Computed values

[MACE-MPA-0 (machine-learned potential)] TiAl3N4 in Pm: volume per atom = 11.0 A^3/atom
[DFT (LDA)] MnSbSe2I in No. 12, spin-paired calculation: volume per atom = 22.3 A^3/atom [experiment: MnSbSe2I (C2/m): volume = 27.15 Å³/atom (153 K, diffraction)]